Crystal & Symmetry & Functional & Remark & Result & lab value \\
\hline
Li2ZrF6 & P-31m & PBE+D3 & the highest polar mode's & ω$_{TO}$(Γ) 481 cm⁻¹ & - \\
triclinic cupric tungstate & P$\bar{1}$, No. 2 & r2SCAN+rVV10 & - & isotropic modulus of rigidity 61.1 GPa; Young's modulus (isotropic average) 159 GPa; polycrystalline Poisson's ratio ν 0.301; second-order elastic constant C$_{11}$ 206 GPa; second-order elastic constant C$_{12}$ 118 GPa; second-order elastic constant C$_{13}$ 116 GPa & - \\
CsYCdSe3 & Cmcm & BEEF-vdW & - & cell parameter a 4.327 angstrom; b-axis lattice constant 16.439 angstrom; lattice parameter c 11.283 angstrom & a = 4.239, b = 15.819, c = 11.064 Å (153 K, diffraction, on the paper's own axes) \\
γ-copper monobromide & F$\bar{4}$3m, No. 216 & optB86b-vdW & - & isotropic modulus of rigidity 10.1 GPa; Young's modulus (isotropic average) 28.4 GPa; polycrystalline Poisson's ratio ν 0.404; second-order elastic constant C$_{11}$ 56.1 GPa; second-order elastic constant C$_{12}$ 45.4 GPa; second-order elastic constant C$_{13}$ 45.4 GPa & C11 = 43.5 GPa, C12 = 34.9 GPa \\
BPt$_{2}$ & P6$_{3}$/mmc, No. 194 & vdW-DF-cx & - & cell parameter a 2.911 angstrom; lattice parameter c 10.357 angstrom & - \\
rock-salt TiC & Fm-3m & PBEsol & - & cell parameter a 4.293 angstrom & a = 4.315 Å (NaCl type (B1)) \\
CeIr2 & Fd-3m & HSE06+D3 & - & volume 17.1 Å^3/atom & - \\
Cs2ZnGe3Te8 & P212121 & PBE & - & cell parameter a 8.315 angstrom; b-axis lattice constant 14.109 angstrom; lattice parameter c 19.006 angstrom & a = 8.134, b = 13.114, c = 18.826 Å (293 K, diffraction, on the paper's own axes) \\